Computed values

| compound | space group | system | experiment | theory | remark | highest phonon wavenumber at q = 0 (without LO–TO splitting) [1/cm] |
|---|---|---|---|---|---|---|
| WSiC2 | P63mc | on the lattice of TiSiC2 | - | DFT (PBE) | without LO-TO splitting | 786 |
| Hg4SSe3 | Pm | - | - | DFT (PBE) | without LO-TO splitting | 227 |
| CuWO3 | Pm-3m | - | - | DFT (PBEsol) | without LO-TO splitting | 676 |
| aluminium diboride | P6/mmm | - | highest zone-centre phonon = 980 cm⁻¹ (hexagonal AlB2-type, Raman scattering) | PET-OMAD-S (machine-learned potential) | without LO-TO splitting | 938 |
| Cs$_{2}$TlGaI$_{3}$F$_{3}$ | R3m | - | - | PET-MAD-S 1.6 (machine-learned potential) | without LO-TO splitting | 353 |
| niobium(IV) selenide | - | 2D sheet, constrained to the MoSe$_{2}$ lattice | - | DFT (PBE) | without LO-TO splitting | 313 |
| LiMnNbO4 | Imma | - | - | MACE-MPA-0 (machine-learned potential) | not the ground state; without LO-TO splitting | 639 |
| NaLiCu2Se2 | P4mm | - | - | PW91 | without LO-TO splitting | 251 |